Computed values

- KNaZn3O4 (Cm, No. 8): HSE06 calculated width of the largest electronic gap close to EF 2.862 eV, calculated E_gap (HOMO-LUMO) 2.862 eV
- Ag2HgSnS4 (Pmn21): r2SCAN+SOC calculated width of the largest electronic gap close to EF 0.372 eV, calculated E_gap (HOMO-LUMO) 0.372 eV; vs observed: band gap 1.32 eV (wurtzite-stannite)
- InGa2As3 (P-4m2, No. 115), substitutional Al impurity at the Ga site (site 2 of 3), 1-in-8 replacement: HSE06 calculated width of the largest electronic gap close to EF 0.915 eV, calculated E_gap (HOMO-LUMO) 0.915 eV
- AgInGeS4 (I-4, No. 82): HISS calculated width of the largest electronic gap close to EF 3.244 eV, calculated E_gap (HOMO-LUMO) 3.244 eV
- Ba2Bi2O2Te3 (C2/m, No. 12), neutral Te self-interstitial, 27-atom supercell: HSE06 calculated width of the largest electronic gap close to EF 0.986 eV, calculated E_gap (HOMO-LUMO) 0.986 eV
- monoclinic ZrO2 (P2_1/c, No. 14): HISS calculated width of the largest electronic gap close to EF 6.115 eV, calculated E_gap (HOMO-LUMO) 6.115 eV; vs observed: band gap 5.5 eV
- InAlSe3, neutral Se monovacancy (next to 1 Al) in a sheet, 45-atom supercell: HSE06 calculated width of the largest electronic gap close to EF 2.114 eV, calculated E_gap (HOMO-LUMO) 2.114 eV
- ordered Cd0.5Hg0.5S0.5Se0.5 (Pm, No. 6): GW (G0W0@r2SCAN) (remark: doubtful: the k-mesh, or the interpolation on it, may be too coarse) calculated width of the largest electronic gap close to EF 0.388 eV, calculated E_gap (HOMO-LUMO) 0.388 eV